Computed values

Sn1 V1 Zr1 (P4/nmm, No. 129) by r2SCAN meta-GGA => density of states within about 0.2 eV of the Fermi level 0.508 states/eV per atom
Ca1 Co2 Zr1 (P4/mmm, No. 123), in the CaZrIr2 lattice by PET-OMat-S (machine-learned potential) => lowest optical phonon at the zone centre (negative if imaginary) 96.05 cm⁻¹
Mg3 N1 Sb1 (Pm-3m, No. 221), -1.6% biaxial strain parallel to (001) by SevenNet-0 (machine-learned potential) => volume 16.6 Å³ per atom
Ba1 Cu1 In3 (I-4m2, No. 119) by MACE-MPA-0 (machine-learned potential) => lowest optical phonon at the zone centre (negative if imaginary) -38.35 cm⁻¹
zinc blende indium phosphide (F-43m, No. 216), shear strain of +3.6% between the [110] and [001] directions by PET-OMAD-S (machine-learned potential) => energy relative to the unstrained cell 4.502 meV/atom, shear stress 1.552 GPa
SrPtSi3 (I4mm) by PET-OMAD-S (machine-learned potential) => lowest optical phonon at the zone centre (negative if imaginary) 116.7 cm⁻¹
Cs1 F1 H1 (C2/m, No. 12), -1.5% axial strain in the [100] direction by HSE06 hybrid DFT => computed smallest direct gap 7.291 eV
B2 NiMn (Pm-3m, No. 221), uniaxial strain ∥ [001]: +4.5%, transverse dimensions constant by PET-OMat-S (machine-learned potential) => energy relative to the unstrained cell 12.83 meV/atom, uniaxial stress, positive in tension 7.088 GPa
Mg1 Pb1 S1 Se1 (C2/m, No. 12) by SevenNet-0 (machine-learned potential) => lowest optical phonon at the zone centre (negative if imaginary) 44.69 cm⁻¹
Ga1 Ni6 Ta1 (P4/mmm, No. 123) by r2SCAN meta-GGA => density 10.88 g/cm³, mean distance to the nearest neighbour 2.520 Å, lattice constant a 3.599 Å, lattice constant c 7.108 Å, mean distance from the Ga site to its 12 nearest neighbours 2.523 Å
Bi1 F6 K3 (R3, No. 146) by DFT (PBEsol) => mean electron effective mass 1.41 electron masses
ordered Sr0.25Ca0.75S (P4/mmm, No. 123), -1.5% axial strain in the [110] direction by BEEF-vdW => computed band gap 2.60 eV
Ga1 In1 Sr1 Zn2 (Imm2, No. 44) by r2SCAN+SOC => formation energy -0.39 eV per atom
Ge1 Si1 Ta2 V2 (P4mm, No. 99) by r2SCAN meta-GGA => density of states within about 0.2 eV of the Fermi level 0.514 states/eV per atom, Drude plasma energy (mean over directions) 3.912 eV, Drude plasma energy (in the basal plane) 3.903 eV, Drude plasma energy (along c) 3.931 eV, resistivity times mean free path, ρλ (mean over directions) 14.40 10⁻¹⁶ Ω m², resistivity times mean free path, ρλ (in the basal plane) 14.74 10⁻¹⁶ Ω m²
C49-titanium disilicide, -1% biaxial strain parallel to (100) by DFT (PBEsol) (remark: without LO-TO splitting) => highest zone-center phonon frequency 474 cm⁻¹
Ge1 Pb1 Si6 (R3m, No. 160) by MN12-SX => computed smallest direct gap 0.392 eV
Cd1 Si1 Sr1 (P63/mmc, No. 194) by r2SCAN meta-GGA => formation energy -0.44 eV per atom
RhPdZnIn (Cmm2) by HSE06 hybrid DFT => volume 15.3 Å³ per atom
HfSi2C3 (P3m1) by DFT (PBEsol) (remark: doubtful) => mean electronic relative permittivity 12.19, long-wavelength refractive index (mean over directions) 3.491
barium triselenide (P-421m, No. 113), uniaxial strain ∥ [100]: +3.6%, transverse dimensions constant by HSE06 hybrid DFT => computed band gap 1.79 eV [expt.: unstrained BaSe3 (P-421m): band gap = 1.6 eV (powder, optical absorption edge)]
Hg1 O6 Ti2 Zn1 (R3, No. 146) by r2SCAN meta-GGA => formation energy -2.36 eV per atom
Pd2 Sn1 Y1 (Fm-3m, No. 225), at 2.5 gigapascals by r2SCAN+SOC => volume 18.8 Å³ per atom [expt.: Pd2 Sn1 Y1 (Fm-3m) at ambient pressure: volume = 18.81 Å³/atom (diffraction)]
Al1 In2 N2 Sb1 (P3m1, No. 156) by MACE-MPA-0 (machine-learned potential) (remark: doubtful: the cell is unstable against strain in DFT) => elastic constant C44 8.36 GPa, Poisson's ratio (Hill average) 0.327, longitudinal speed of sound in a polycrystal 3.685 km/s, transverse speed of sound in a polycrystal 1.867 km/s, elastic Debye temperature 226.3 K
Ba1 Ca1 Pd1 Sr2 (P4/mmm, No. 123) by MACE-MPA-0 (machine-learned potential) => lowest optical phonon at the zone centre (negative if imaginary) 25.34 cm⁻¹